First-principles data

Compound	Space group	System	Theory	Remark	Result	expt.
HfO2(100)	Pca21	10.4 Å film	PBEsol	-	computed Eg^dir 4.114 eV	bulk HfO2 (monoclinic, P21/c): smallest direct gap = 5.61 eV (powder, 300 K, diffuse reflectance)
KYS2(11-20)	R-3m	8.1 Å film	r²SCAN	-	ionization potential 4.92 eV	-
ordered Zn0.5Cd0.5Te	P-4m2	-	PW91	-	maximum zone-centre vibrational frequency of the computational cell 161.1 cm⁻¹; mixing energy relative to ZnTe and CdTe in the F-43m structure 11.13 meV atom⁻¹	-
ZnGa2Se4	I-4	point defect Sb_{Zn}, under +3% of biaxial strain in the (001) plane, 1 in 5	HSE06	doubtful	total magnetization of the cell 1 Bohr magnetons	-
ScAlO3	R3c	-	PBE	-	lowest q = 0 optical phonon frequency ν_opt (minus sign if imaginary) 227.7 cm⁻¹	-
SnSi5(100)	I-4m2	4.0 Å film, hydrogen-capped	PBEsol	-	conduction band minimum below the vacuum level 3.29 eV	-
MgZnSe2	P3m1	(11-20) surface, 8.2 Å film	HSE06	-	computed Eg^dir 3.470 eV	-
ordered Sr0.5Ca0.5F2	P4/mmm	point defect Y_{Ca}, 1 in 4	RPBE	-	total magnetization of the cell 0.926 Bohr magnetons; highest spin magnetic moment among all atomic sites 0.381 Bohr magnetons	-
MoB4(110)	Immm	7.6 Å film	r²SCAN	-	electronic density of states near the Fermi level (within about 0.2 eV) 0.253 states/eV per atom	-
ordered Sn0.5Ge0.5S1.5Se0.5	C2/m	point defect Vac_{S}⁰ (next to 2 Ge and 1 Sn), 24-atom cell, from the pure elements	PET-OMAD-S+D3(BJ) (machine-learned potential)	-	defect formation energy 1.69 eV	-
Sb2O3	Pccn	(001) surface, 8.1 Å film	PBEsol+D3(BJ)	-	conduction band minimum below the vacuum level 3.60 eV	-
ordered GaP0.75As0.25	Amm2	-	PBE0@PBE	-	computed electronic band gap 2.67 eV	GaP0.75As0.25 (alloy, F-43m): band gap = 2.12 eV (300 K, indirect, single-crystal epitaxial film, optical measurement)
CoCuSn2(10-10)	P-3m1	6.9 Å film	PBEsol	-	electronic density of states near the Fermi level (within about 0.2 eV) 0.663 states/eV per atom	-
B2 CoAl(110)	Pm-3m	3.9 Å film	PBE	-	vacuum work function 4.71 eV	-
KAgSiO3(001)	C2/c	7.5 Å film	r²SCAN	-	surface energy γ 0.25 J/m^2	-
NbSi2C3(11-20)	P3m1	4.7 Å film	PBEsol	-	vacuum work function 4.45 eV	-
ordered Mg0.25Zn0.5Cd0.25O	Pm	-	r²SCAN	-	average distance between Zn and its 4 nearest neighbours 1.991 Å; average distance between Cd and its 4 nearest neighbours 2.177 Å	-
Bi2O2Te	I4/mmm	-	PBE	doubtful: it includes the strain energy of another functional's geometry	E_f -0.89 eV/atom	-
ordered In0.5Ga0.5N(100)	Pmn21	6.8 Å film	HSE06@PBE	-	ionization potential 6.30 eV	-
LuY2Ni3Sb3	P3m1	-	PET-OMat-S+D3(BJ) (machine-learned potential)	-	second-order elastic constant C44 77.63 GPa; νH 0.230; speed of sound (longitudinal, polycrystalline) 4.953 km/s; transverse acoustic velocity vT in polycrystalline form 2.934 km/s; θD from elastic constants 354.9 K	-
ordered GeS0.5Se0.5	Pmn21	-	WC	doubtful: it includes the strain energy of another functional's geometry	E_f -0.27 eV/atom	-
Zr2IrAuSn2(11-20)	R3m	9.0 Å film	HSE06	-	computed electronic band gap 0.16 eV	-
Y2Sc3N5(010)	Immm	4.7 Å film	PBEsol	-	average distance from each atom to its closest neighbor 2.161 Å; film thickness measured between the outermost atomic centers 2.450 Å; shortest interatomic contact 2.081 Å	-
PtNiSi2	Pmn21	-	LDA	-	average volume per atom 13.3 A^3/atom	-
AsP3Nb4O16	P1	-	PBEsol	doubtful	CBM effective mass 0.99 mₑ	-
ordered Zn0.5Cd0.5Rh2O4	F-43m	-	HSE06	-	computed electronic band gap 2.80 eV	-
Li2Si	R-3m	-	r²SCAN	-	a-axis lattice constant 4.339 Å; unit-cell edge length c 18.45 Å	-
NbC(110)	F-43m	3.4 Å film	PET-MAD-S 1.6 (machine-learned potential)	-	surface energy γ 2.23 J/m^2	NbC (Fm-3m): mean surface energy = 2.35 J/m²
L12 PtAu3	Pm-3m	-	PBEsol	-	ρ 19.54 g/cm³; average distance from each atom to its closest neighbor 2.869 Å; a-axis lattice constant 4.058 Å; average distance between Pt and its 12 nearest neighbours 2.869 Å; average distance between Au and its 12 nearest neighbours 2.869 Å	-
ordered AlP0.2As0.8	R3m	-	MACE-MPA-0 (machine-learned potential)	without LO-TO splitting	top zone-centre optical mode 408 cm⁻¹	-
W2MoGeSi5	Cm	point defect Vac_{Si}⁰ (next to 1 Mo, 5 Si and 4 W), 27-atom cell	r²SCAN	-	average outward displacement of the defect's nearest neighbors 0.000 Å; greatest distance moved by any host atom 0.125 Å	-
CV2(11-20)	P-3m1	7.2 Å film	LDA	-	vacuum work function 4.00 eV	-